Simulation summary

PBEsol run on RuRhCo2 in P3m1 finished: V/N = 12.1 A^3/atom
PET-OMat-S (machine-learned potential) run on Au4PbSnP4 in Amm2 finished: V/N = 21.4 A^3/atom
PET-OMat-S (machine-learned potential) run on FeCoNi in P3m1 finished: V/N = 11.1 A^3/atom
vdW-DF-cx run on SrSn3O4 in Cm finished: V/N = 17.4 A^3/atom
WC run on HgMg2SeTe2 in I-4m2 finished: V/N = 31.1 A^3/atom
r2SCAN run on AlBN2 in R3m, -2% biaxial strain in the (0001) plane finished: V/N = 7.9 A^3/atom
WC run on Co3Fe in Pm-3m finished: V/N = 10.7 A^3/atom
PBEsol run on K4CdP2 in R-3m finished: V/N = 35.1 A^3/atom
MACE-MPA-0 (machine-learned potential) run on Mg3CoF8 in Cmmm, +2% biaxial strain in the (100) plane finished: V/N = 12.0 A^3/atom
PET-MAD-S 1.6+D3(BJ) (machine-learned potential) run on TiSi2O6 in C222 finished: V/N = 15.5 A^3/atom
GFN1-xTB (tight binding) run on GaAl2PAs2 in P3m1, +1.5% biaxial strain in the (0001) plane finished: V/N = 22.5 A^3/atom
PBE run on YInN2 in P4/mmm finished: V/N = 14.1 A^3/atom
MACE-MPA-0 (machine-learned potential) run on rutile magnesium fluoride in P42/mnm finished: V/N = 11.4 A^3/atom; vs measured: volume 10.73 Å³/atom (diffraction)
PBE run on ordered Cd0.75Zn0.25Se0.5Te0.5 in Cm finished: V/N = 31.1 A^3/atom
PBEsol run on Cd2HgS3 in P3m1 finished: V/N = 24.9 A^3/atom
SCAN run on SbAlP2 in R3m finished: V/N = 26.3 A^3/atom